* HgZn3S2Se2 [Pmm2]: HSE06@PBE computed direct gap Eg,dir 1.625 eV
* HfCe2O6 [P-3m1]: DFT (PBEsol) ΔHf -3.47 eV/atom
* Cd3BeS3Se [R3m]: RPBE harmonic mean of the directional hole effective masses 0.389 mₑ
* B2 AlRu [Pm-3m], cell parameters taken from RuSi: DFT (PBE) computed electronic band gap 0.00 eV; vs expt.: unstrained AlRu (Pm-3m): band gap 0 eV (metallic, no gap)
* Mg2Cd3S4Se [R3m]: DFT (PBE) ΔHf -0.92 eV/atom
* BiTeCl [P63mc], -1% biaxial strain in the (0001) plane: HSE06@PBE computed electronic band gap 1.80 eV; vs expt.: BiTeCl (P63mc): band gap 0.77 eV (an absorption edge that doping may raise slightly, at 5 K, by infrared transmission, on thin flakes)
* ZnCdMg2O4 [Pm], +1.6% equibiaxial strain in (001): MACE-MPA-0 (machine-learned potential) strain energy Es 2.987 meV per atom, avg. in-plane stress (+ = tension) 2.242 GPa
* β-CrPO4, +3% equibiaxial strain in (001): DFT (PBEsol) (remark: not the ground state) mean atomic volume 10.6 A^3/atom; vs expt.: unstrained CrPO4 (Imma): volume 11.74 Å³/atom (diffraction)
* Cu7MnSb4 [Amm2]: DFT (PBE) a-axis lattice constant 4.033 Å, b-axis length 8.049 Å, c-axis length 12.42 Å, calculated density 8.127 g/cm3, mean NN distance 2.629 Å, min. Mn–1NN distance 2.603 Å
* tetragonal TiPbO3: r2SCAN meta-GGA harmonic mean of the directional hole effective masses 0.536 mₑ
* AgCo [P-6m2], NM calculation: DFT (PBEsol) mean atomic volume 13.4 A^3/atom
* Sn2NiCuAg4 [Pm]: DFT (PBE) min. Ni–1NN distance 2.770 Å, largest Ni–ligand distance in the first coordination shell 3.142 Å